| Compound | Symmetry | Case | Method | Mean atomic volume [Å³/atom] | experiment |
|---|---|---|---|---|---|
| ScAsTe | Cmcm | - | PBE | 26.5 | - |
| BaAg | Pnma | - | r2SCAN | 36.1 | volume = 35.86 Å³/atom (diffraction) |
| Th₃Si | Pm3̄m | - | PBE | 27.4 | - |
| AcAuAl | Pnma | - | r2SCAN | 25.1 | - |
| diindium pentatelluride(I) | Cc | - | r2SCAN+rVV10 | 35.1 | In2Te5 (C2/c): volume = 35.19 Å³/atom (diffraction) |
| LaNiSi | Pnma | ISPIN = 1 | r2SCAN | 18.6 | - |
| LiRuGe | P4/nmm | - | PBEsol | 16.1 | - |
| BeSnI₄ | Cm | - | HSE06+D3 | 36.1 | - |
| Yb₂Cu₂In | P4/mbm | - | r2SCAN | 20.9 | - |
| MgAuGa | P6̄2m | - | r2SCAN | 17.7 | volume = 17.62 Å³/atom (296 K, diffraction) |
| PbBrCl3 | R3m | no spin | rev-vdW-DF2 | 38.8 | - |
| K2CuSb | Cmcm | - | r2SCAN+rVV10 | 31.7 | - |
| ilmenite-type NaMgCl₃ | - | - | r2SCAN+rVV10 | 22.3 | - |
| Pd₂Pt₃Ga | C2/m | - | r2SCAN | 15.0 | - |
| Ag2CdCl4 | Fd-3m | - | r2SCAN+rVV10 | 24.4 | - |
| LiSbTeO₆ | R3 | - | optB86b-vdW | 11.2 | - |
| epsilon-zinc hydroxide | - | - | r2SCAN | 10.5 | volume = 10.65 Å³/atom (5 K, diffraction) |
| YRhSi₃ | I4mm | ISPIN = 1 | r2SCAN | 16.9 | - |
| MgNi₃B₂ | P6₂22 | - | r2SCAN | 9.8 | - |
| CsLaOs₄P₄ | P4/mmm | - | PBE | 20.9 | - |
| Hg₂PdCl₇ | P1̄ | - | r2SCAN+rVV10 | 25.0 | - |
| LiNpO₄ | Cmmm | - | r2SCAN+rVV10 | 11.9 | - |
| Lu₃Y₂Pt₂Sn | I4̄2m | - | r2SCAN | 24.8 | - |
| Rb2ZrO2S | Cmcm | - | r2SCAN | 23.3 | - |